First-principles data

compound; space group; system; functional; remark; result; measured
Al6As5Sb; P3m1, no. 156; (0001) biaxial strain, ε = +1.5%; PET-OMat-S+D3(BJ) (machine-learned potential); -; "mean phonon thermal conductivity κph at a temperature of 300 K 30.03 W/(m·K); κ_lat ⊥ c at 300 K 35.86 W/(m·K); phonon thermal conductivity along the c-axis at 300 K 18.36 W/(m·K); mean phonon thermal conductivity κph at 300 K, excluding phonon-isotope scattering 30.20 W/(m·K)"; -
VMoF6 (vanadium molybdenum fluoride); R-3, no. 148; uniaxially strained by +2.25% along [11-20]; OFR2; -; max. atomic spin moment ms 2.479 μB; -
Ca3FeCu2O6 (calcium iron copper oxide); C2/m, no. 12; -; PBEsol+SOC; -; "electronic DOS in a window of about ±0.4 eV centered on the Fermi energy 0.223 states/eV per atom; max. atomic spin moment ms 2.684 μB; magnitude of the largest atomic orbital magnetic moment 0.062 μB"; -
intermetallic Rh3Sn; I4/mmm, no. 139; (100) biaxial strain, ε = -3%; SevenNet-l3i5 (machine-learned potential); -; "E(ε) − E(0) 14.41 meV atom⁻¹; average in-plane stress (tensile positive) -5.485 GPa"; -
HfTaW2C4; Cmmm; -; LDA; -; electronic DOS in a window of about ±0.2 eV centered on the Fermi energy 0.358 states/eV per atom; -
ordered BaSi0.5Ge0.5; Amm2, no. 38; -; v2-sregTM; doubtful; Fermi velocity averaged over the Fermi surface 2.710 10⁵ m/s; -
intermetallic Y3ScAu4; P4/mmm, no. 123; -; HSE06; -; electronic DOS in a window of about ±0.2 eV centered on the Fermi energy 0.496 states/eV per atom; -
ordered Cd0.5Hg0.5Te; P-4m2, no. 115; (2,2) superlattice; r²SCAN; -; theoretical band gap 0.27 eV; -
VSe2; R3m; -; r2SCAN+D3(BJ); without LO-TO splitting; highest-frequency Γ mode without LO–TO splitting 356 cm^-1; -
intermetallic MgY2Ag; P4/mmm, no. 123; -; r²SCAN; -; "electronic DOS in a window of about ±0.2 eV centered on the Fermi energy 0.916 states/eV per atom; Fermi velocity averaged over the Fermi surface 3.333 10⁵ m/s; direction-averaged ωp 3.674 eV; in-plane Drude plasma frequency 3.815 eV; c-axis Drude plasma frequency 3.375 eV; orientation-averaged ρλ product 14.58 10⁻¹⁶ Ω m²"; -
Mn2N (manganese nitride); P63/mmc, no. 194; P = 6 GPa; HISS; -; theoretical band gap 0.00 eV; -
Cd2Zn5Te7 (cadmium zinc telluride); R3m, no. 160; -; MACE-MPA-0 (machine-learned potential); -; B0 42 GPa; -
Cd2Sn2AsP2Sb; C2, no. 5; -; SG4; -; theoretical band gap 0.00 eV; -
AgHg2GaS4 (silver mercury gallium sulfide); I-42m, no. 121; (001) biaxial strain, ε = +2%; HISS+SOC; without LO-TO splitting; highest-frequency Γ mode without LO–TO splitting 351 cm^-1; -
FeC2N2S2; C2/m, no. 12; -; r2SCAN+rVV10; not the ground state; formation enthalpy 0.06 eV/atom; -
Si; Ia-3; at 4 GPa; PBEsol; -; theoretical band gap 0.00 eV; Si (Ia-3) at ambient pressure: band gap 0.03 eV (far-infrared transmission)
Sr2IrH5 (strontium iridium hydride); I4mm, no. 107; uniaxially strained by +2.4% along [001]; PBEsol; without LO-TO splitting; highest-frequency Γ mode without LO–TO splitting 1949 cm^-1; -
intermetallic RhPd; P-6m2, no. 187; -; LDA; -; "ρλ figure of merit for basal-plane transport 5.281 10⁻¹⁶ Ω m²; bulk resistivity × MFP, c direction 3.963 10⁻¹⁶ Ω m²"; -
VWSe2Te2; P-6m2, no. 187; -; HSE06; -; net magnetization 0.17 μ_B/atom; -
In4Ga3P3As4; R3m, no. 160; -; Hartree-Fock; -; theoretical Eg (direct) 6.107 eV; -
YInSe2S; Cc, no. 9; -; SevenNet-0 (machine-learned potential); -; formation enthalpy -1.18 eV/atom; -
Pb2Sn2HgSe5; Cm; -; HSE06; -; electron band mass 0.24 mₑ; -
InPS3; Cmc21, no. 36; -; r2SCAN+D3(BJ); -; "density ρ 3.864 g/cm3; nearest-neighbor distance averaged over all atoms 2.347 Å; unit-cell parameter a 3.649 Å; unit cell dimension b 18.55 Å; c-axis length 6.146 Å; average P-site bond length (3 nearest neighbors) 2.267 Å"; -
MgSnO3 (magnesium tin oxide); P21/m, no. 11; uniaxially strained by -2.4% along [010]; DSH; -; theoretical Eg (direct) 6.120 eV; -
WAlS4 (tungsten aluminum sulfide); Cmmm, no. 65; applied [100]–[001] shear of +3.6%; optB88-vdW; -; wavenumber of the lowest-lying optical phonon at the Brillouin zone centre (negative if imaginary) -127.2 cm^-1; -
Rb2LiScF6; Fm-3m; -; evGW0@PBEsol; -; theoretical Eg (direct) 11.51 eV; -
Ge6S5Se; P-3m1; -; MACE-MPA-0 (machine-learned potential); -; formation enthalpy -0.20 eV/atom; -
InSbS3; Cmc21, no. 36; uniaxially strained by +2.4% along [010]; r2SCAN+D3(BJ); -; average lateral strain -0.141 %; -
In2GaAlP4 (indium gallium aluminum phosphide); I-4, no. 82; -; revPBE0; -; theoretical band gap 3.01 eV; Al0.25Ga0.25In0.5P (alloy, F-43m): band gap 2.25 eV (disordered alloy, at direct-indirect crossover composition)
ordered In0.25Al0.75Sb; Pmm2, no. 25; -; LDA; -; mean atomic volume 29.9 A^3/atom; -
FrAlS2 (francium aluminum sulfide); C2/c, no. 15; -; r²SCAN; without LO-TO splitting; highest-frequency Γ mode without LO–TO splitting 523 cm^-1; -
intermetallic Ba2IrCu; R3m, no. 160; (0001) biaxial strain, ε = +1.5%; r²SCAN; without LO-TO splitting; highest-frequency Γ mode without LO–TO splitting 166 cm^-1; -